Crystal, Space group, System, Method, Remark, Result, expt.
Ni₃Pt₁₃, "Amm2, no. 38", -, r2SCAN, -, ΔE for the lowest-energy site swap of two unlike atoms -0.14 eV, -
PtRuTe₄, "P2₁/c, no. 14", -, r²SCAN+rVV10, -, D_calc 9.68 g/cm^3; energy relative to competing phases 109 meV/atom; crystal binding energy relative to isolated atoms 4.12 eV atom⁻¹; DOS at the Fermi level 0.68 per eV per atom, -
RbF, "P6₃/mmc, no. 194", -, r2SCAN, -, mean atomic volume 22.4 Å³ per atom, RbF (Fm-3m): volume 22.43 Å³/atom (diffraction)
Cs2BaO2, R-3m, -, r²SCAN+rVV10, -, magnetic moment 0.00 μ_B/atom, -
CuVMo₃S₈, "R3m, no. 160", -, r2SCAN, -, enthalpy of formation -0.86 eV atom⁻¹, -
Mo, -, (110) surface plane, RPBE, -, H adsorption energy (RPBE) -0.61 eV; N adsorption energy (RPBE) -1.49 eV; RPBE adsorption energy difference E_ads(H) − E_ads(N) 0.88 eV, -
Ba2Ga6Sn9Sb2, F-43m, (110) surface, r²SCAN+rVV10, perhaps lowered by a distortion, surface energy 0.85 J/m^2, -
ZrAl₈C₇, "R-3m, no. 166", -, HSE06, -, calculated direct gap Eg^dir 1.04 eV; calculated band gap including spin-orbit coupling 0.30 eV, -
Sc₂WO₆, "P4₂/mnm, no. 136", -, r²SCAN+U, -, mean atomic volume 11.7 Å³ per atom, -
NbGe2, I4/mmm, -, r2SCAN, -, D_calc 8.11 g/cm^3; energy relative to competing phases 85 meV/atom; crystal binding energy relative to isolated atoms 4.97 eV atom⁻¹; DOS at the Fermi level 0.29 per eV per atom, "NbGe2 (CrSi2 type, P6222): density 8.295 g/cm³ (X-ray density)"
Si₂Se₃S, "Cm, no. 8", -, HSE06, -, calculated band gap 2.90 eV, -
BaSrTi2O6, P4/mmm, (201) surface, r2SCAN, -, surface energy 1.19 J/m^2, -
Ca₅Sc₂O₈, "C2/m, no. 12", (20-1) surface plane, r2SCAN, -, surface energy 0.86 J/m^2, -
CuMg8Mn7O24, P-1, -, r²SCAN+U, the magnetic order is undecided, largest atom-resolved magnetic moment 2.64 Bohr magnetons, -
Gd₂IrTe, "Pnma, no. 62", (100) surface plane, r²SCAN+rVV10, -, surface energy 0.67 J/m^2, -
Pd4B, C2/c, -, r2SCAN, -, mean atomic volume 13.6 Å³ per atom, -
Hf₂N₂Po, "P4₂/nmc, no. 137", elements: metals, r2SCAN, -, ΔE for the lowest-energy site swap of two unlike atoms 10.38 eV, -
Pd₁₃Tl₃, "Amm2, no. 38", (011) surface plane, r2SCAN, -, r²SCAN adsorption energy E_ads of molecularly adsorbed H₂O -0.48 eV, -
V₅O₁₂, "P2₁/c, no. 14", -, r²SCAN+U, -, calculated direct gap Eg^dir 0.74 eV, -
Mg₆SnSe₈, "Fm-3m, no. 225", -, r²SCAN+rVV10, -, magnetic moment 0.00 μ_B/atom, -
CuInSnS₄ thiospinel, "Imma, no. 74", (211) surface plane, r2SCAN, -, surface energy 0.50 J/m^2, -
Ta₂VAu₂C₂, "R-3m, no. 166", -, r2SCAN, -, enthalpy of formation -0.42 eV atom⁻¹, -
Mg₂₀PdZr₉O₄₀, "C2/m, no. 12", -, r2SCAN, -, mean atomic volume 12.8 Å³ per atom, -
Ga₄Te₃Se, "P6₃/mmc, no. 194", -, r²SCAN+rVV10, -, enthalpy of formation -0.47 eV atom⁻¹, -